1. NiAu<sub>4</sub> (I4/m): r²SCAN computed energy band gap 0.00 eV
2. orthorhombic CuGeO<sub>3</sub> (Pmma), magnesium on the copper site, 25% Mg: MS-PBEl (remark: not the ground state) total spin moment per cell 3 Bohr magnetons, largest local magnetic moment (spin contribution) 0.702 Bohr magnetons
3. β-In<sub>2</sub>S<sub>3</sub>: MACE-MPA-0 (machine-learned potential) E<sub>form</sub> -0.56 eV/atom [expt.: formation enthalpy = -355.8 kJ/mol, or -0.7375 eV/atom (298 K)]
4. MgTi (P4/nmm): HSE density of states N(E) averaged over approximately E<sub>F</sub> ± 0.2 eV 0.378 states/eV per atom, mean magnitude of the group velocity on the Fermi surface 4.484 10⁵ m/s
5. Ba<sub>3</sub>Mg<sub>2</sub>Zn (P4/mmm), gallium on the zinc site, 1 in 4: GGA-PBEsol substitution energy -0.51 eV
6. Hf<sub>2</sub>Pt<sub>2</sub>GaBi (I-42d): r2SCAN+D3(BJ)-ATM E<sub>form</sub> -0.92 eV/atom
7. ordered Sn<sub>0.25</sub>Ge<sub>0.5</sub>Si<sub>0.25</sub>O<sub>2</sub> (Cmmm), neutral antisite tin on the germanium sublattice, 24-atom cell: HSE06@PBE computed largest E<sub>g</sub> near the Fermi energy 4.058 eV, computed energy gap between occupied and unoccupied states 4.058 eV
8. ScSbS3 (P21/m), sheet, 1 layer: HSE06+D3(BJ) CBM depth below vacuum 4.51 eV
9. Sr<sub>2</sub>PdAg<sub>3</sub>Ga<sub>4</sub> (P-4m2): r²SCAN volume per atom 21.4 Å^3/atom
10. Hf<sub>3</sub>Ru<sub>2</sub>Ni (110) surface (P4/mmm), 9.0 Å film: optPBE-vdW (remark: doubtful: it includes the strain energy of another functional's geometry) surface energy σ 2.04 J/m²
11. BaSrMn<sub>2</sub>O<sub>5</sub> (P4/mmm), nickel on the manganese site, 1 in 8: r2SCAN+rVV10 (remark: not the ground state) substitution energy 2.38 eV
12. BaMgPt<sub>2</sub>In (I-4m2), nickel on the platinum site, 10% Ni: r²SCAN a 4.424 Å, unit cell dimension c 11.88 Å, mean dopant-site bond length (CN = 5) 2.679 Å, change in average atomic volume -0.724 %
13. ordered Ga<sub>0.4</sub>Al<sub>0.6</sub>N (R3m), silicon on the aluminum site (site 1 of 3), 1 in 21: HSE computed largest E<sub>g</sub> near the Fermi energy 4.112 eV, computed energy gap between occupied and unoccupied states 0.000 eV [expt.: Ga0.4Al0.6N (alloy, P63mc): band gap = 5.0 eV (film, 10 K, band-edge photoluminescence peak)]
14. CrB<sub>4</sub> (Immm), oxygen on the boron site, 1 in 24: GGA-PBEsol substitution energy 1.63 eV
15. YNiGe2 (Cmcm), (001) surface, 6.2 Å film: HSE03 work function Φ 4.20 eV
16. Sr<sub>4</sub>GeTeI<sub>2</sub> (P2/m), antimony on the germanium site, 1 in 4: r²SCAN substitution energy -1.16 eV
17. ordered In<sub>0.6</sub>Al<sub>0.4</sub>Sb (100) surface (I-4m2), 9.0 Å film: HSE computed energy band gap 1.25 eV
18. RuNi (P3m1): HSE computed energy band gap 0.00 eV
19. TiMoAlN (P-3m1): GGA-PBEsol density of states N(E) averaged over approximately E<sub>F</sub> ± 0.4 eV 0.604 states/eV per atom
20. CoPdP (P4/nmm): optB88-vdW density of states N(E) averaged over approximately E<sub>F</sub> ± 0.2 eV 0.258 states/eV per atom
21. CdHg2Te3 (F222), Ga substituting for Hg, 1 in 10: GGA-PBEsol a 3.153 Å, b-axis length 8.176 Å, unit cell dimension c 24.75 Å, mean dopant-site bond length (CN = 6) 3.021 Å, change in average atomic volume -0.208 %
22. CaLa<sub>3</sub>Pt<sub>2</sub> (Pmc2<sub>1</sub>): GGA-PBEsol volume per atom 27.3 Å^3/atom
23. Ta<sub>2</sub>SnO<sub>6</sub> (110) surface (C2/m), 10.6 Å film: r²SCAN (remark: doubtful: the cells may differ in a second way, such as a distortion that only some of them made, so their differences needn't come from the stated change) surface energy σ 0.59 J/m²
24. Ba<sub>2</sub>ZnSn (P2<sub>1</sub>/m), germanium on the tin site, 1 in 8: r²SCAN substitution energy 0.35 eV